La₂RuAlO₆ (lanthanum ruthenium aluminum oxide) [P4/mmm, #123] (external pressure of 5 GPa) was studied in PBEsol, where its net magnetization equals 0.04 Bohr magnetons per atom.

V₂Nb₄C₃ (vanadium niobium carbide) [P3̄m1, #164] was studied in PW91 (remark: doubtful: it includes the strain energy of another functional's geometry), where its formation energy from the elements equals -0.50 eV atom⁻¹.

Within LDA, GeSi₂C₂ [R3m, #160] (external pressure of 1.5 GPa) is found to have a DOS within ~0.2 eV of E_F of 0.195 states/eV per atom.

Within PET-OMat-S (machine-learned potential), a two-dimensional crystal of Mo₃Se₅S is found to have a formation energy from the elements of -0.72 eV atom⁻¹.

HgZnS₂ (mercury zinc sulfide) [P3m1, #156] (external pressure of 2 GPa) was studied in PBEsol, where its mean atomic volume equals 21.6 Å³/atom.

Within LDA, 1T-HfS2 [P-3m1] is found to have a computed smallest valence-to-conduction band gap at the same k-point of 1.635 eV.

Within GW (G0W0@PBE), ScGaN2 [R-3m] is found to have a computed E_gap of 2.59 eV.

CaMgCl₄ (calcium magnesium chloride) [C2/m, #12] (+2% [010] uniaxial strain, lateral dimensions fixed) was studied in PET-OMAD-S+D3(BJ) (machine-learned potential), where its lowest optical phonon frequency at Γ (imaginary shown as negative) equals 73.48 cm-1.

InAlPAs [R3m, #160] was studied in PBEsol, where its lowest optical phonon frequency at Γ (imaginary shown as negative) equals 65.82 cm-1.

Within PBE, K₂CuSb (potassium copper antimonide) [Cmcm, #63] ((001) in-plane biaxial strain of +1%) is found to have a m_e* of 0.31 m_e.

BAlN₂ [P6̄m2, #187] was studied in PBE, where its formation energy from the elements equals -0.43 eV atom⁻¹.

Within SCAN, NaSb [P4/mmm] is found to have a mean atomic volume of 25.3 Å³/atom. As measured, NaSb (P21/c) has a volume of 29.80 Å³/atom (diffraction).